Simulation summary

crystal, space group, system, theory, remark, result, experiment
InAlPSb, R3m, -1.2% biaxial strain in the (0001) plane, GGA-PBEsol, -, unit-cell parameter a 4.163 Å; unit cell dimension c 21.24 Å; calculated density 4.603 g/cm3; average nearest-neighbor distance 2.541 Å; shortest In–X distance (X in the first shell) 2.543 Å; longest In bond length in the first coordination shell 2.710 Å, -
Li2RbBiI6, "Fm-3m, No. 225", -, GGA-PBEsol, -, calculated density 3.433 g/cm3; average nearest-neighbor distance 3.354 Å; unit-cell parameter a 12.74 Å; average nearest-neighbor distance at the 12-coordinate Li site 4.508 Å, -
MgCdZn2O4, "I4/mmm, No. 139", -, LDA, -, average volume per atom 10 Å^3/atom, -
ordered Mg0.5Zn0.5O, "R3m, No. 160", under biaxial strain of +1.2% in the (0001) plane, rigid-ion Morse (force field), -, average volume per atom 12 Å^3/atom, -
AgCuAs2Te2, Pmn21, -, PET-OMat-S (machine-learned potential), -, G_VRH 14.15 GPa; Young's modulus (Voigt–Reuss–Hill average) 38.56 GPa, -
beta-BiI, -, under biaxial strain of +1.5% in the (001) plane, PBE+D3(BJ), -, ΔE vs. the undeformed cell 2.142 meV/atom; mean in-plane stress (negative in compression) 0.598 GPa, -
Zr6CoAl2, P-62m, -, GGA-PBEsol, -, average volume per atom 19 Å^3/atom, -
HfWCo, Fmmm, +1.5% biaxial strain in the (100) plane, GGA-PBE, -, average DOS within approximately ±0.2 eV of the Fermi level 0.806 states/eV per atom, -
D022 VNi3, I4/mmm, at 6 GPa, GGA-PBEsol, -, average volume per atom 11 Å^3/atom, VNi3 (I4/mmm) at ambient pressure: volume 11.14 Å³/atom (diffraction)
ordered Ga0.25Al0.75As, "Pm, No. 6", +1.5% [001]/[100] shear strain, GGA-PBE, -, hole effective mass mh* harmonically averaged over directions 0.209 m_0; ΔE vs. the undeformed cell 0.527 meV/atom; shearing stress (τ) 0.478 GPa, -
HfTaN, "Pm, No. 6", -, SCAN, doubtful: it includes the strain energy of another functional's geometry, formation energy per atom -1.2 eV per atom, -
ordered Ta1.5Nb0.5O5, "Pm, No. 6", under biaxial strain of +1.2% in the (001) plane, r²SCAN, -, average electron effective mass 0.74 m_0, -
ScInAl2N4, "Pm, No. 6", uniaxial [010] strain of +3.6%, revPBE, -, calculated smallest direct gap 2.247 eV, -
AgAuSn, "I4/mmm, No. 139", uniaxial [110] strain of -1.5%, r²SCAN, -, average DOS within approximately ±0.2 eV of the Fermi level 0.330 states/eV per atom, -
Co2Pd3Ni3Ge8, "Pm, No. 6", under biaxial strain of -0.8% in the (100) plane, GGA-PBEsol, -, average DOS within approximately ±0.4 eV of the Fermi level 0.388 states/eV per atom, -
ZnGeN2, P-6m2, -, optB88-vdW, doubtful: it includes the strain energy of another functional's geometry, formation energy per atom 0.6 eV per atom, -